Calculated properties

Formula	Symmetry	System	experiment	Theory	Remark	Result
Mo2N	I41/amd	-	volume = 11.76 Å³/atom (diffraction)	PBEsol	-	volume 11.8 Å³ per atom
ScAlGaN<sub>3</sub> (scandium aluminum gallium nitride)	P3m1	-	-	PBE	-	hole mass (harmonic mean over directions) 0.660 m_e
GaAl<sub>2</sub>N<sub>3</sub> (gallium aluminum nitride)	P3m1	-	-	PBE	-	volume 11.0 Å³ per atom
InN	P-6m2	-	-	GFN1-xTB (tight binding)	-	energy relative to the zinc blende structure 400.0 meV/atom
TaWMo2S8	P3m1	-	-	MACE-MPA-0 (machine-learned potential)	doubtful: it includes the strain energy of another functional's geometry	formation energy -0.88 eV per atom
SrTiO3	P63/mmc	-	SrTiO3 (Pm-3m): smallest direct gap = 3.85 eV (spectroscopic ellipsometry at room temperature)	HSE06	-	calculated smallest direct gap 3.343 eV
MoSSe	P-3m1	-	-	r2SCAN+rVV10	-	volume 19.6 Å³ per atom
TiZn<sub>2</sub> intermetallic	Fd-3m	Fd-3m input geometry	-	PET-OMat-S (machine-learned potential)	-	shear modulus (Hill average) 64.13 GPa; Young's modulus (Hill average) 158.8 GPa; energy relative to the P63/mmc structure 0.98 meV/atom; Poisson's ratio (Hill average) 0.238; longitudinal speed of sound in a polycrystal 5.352 km/s; transverse speed of sound in a polycrystal 3.138 km/s